First-principles data

We ran r2SCANh on tetragonal Tl3AsO4 [I-42m] and found that its mean atomic volume is 19.9 Å^3/atom.
We ran DFT (r2SCAN) on monoclinic Mg2TaN3 [C2/m] and found that its mean atomic volume is 10.4 Å^3/atom.
Experimentally, Ca2Al2SiO7 (P-421m) has a volume of 12.57 Å³/atom (diffraction). We ran DFT (r2SCAN) on Ca2Al2SiO7 [P21] and found that its mean atomic volume is 12.4 Å^3/atom.
When tetragonal NpCo2Ge2 [I4/mmm] is calculated with DFT (r2SCAN), the mean atomic volume is 16.2 Å^3/atom.
When trigonal Si16Sb8As30Te9 [P-3] is calculated with r2SCAN+rVV10, the mean atomic volume is 26.7 Å^3/atom.
When NaYS2 (R-3m) is measured, the volume is 22.49 Å³/atom (302 K, diffraction). We ran DFT (r2SCAN) on NaYS2 [C2/m] and found that its mean atomic volume is 22.3 Å^3/atom.
When triclinic Cs3NiSiO5 [P1] is calculated with r2SCAN+U, the mean atomic volume is 21.8 Å^3/atom.
When tetragonal BaPt2Si2 [P4/nmm] is calculated with DFT (PBE), the mean atomic volume is 20.1 Å^3/atom.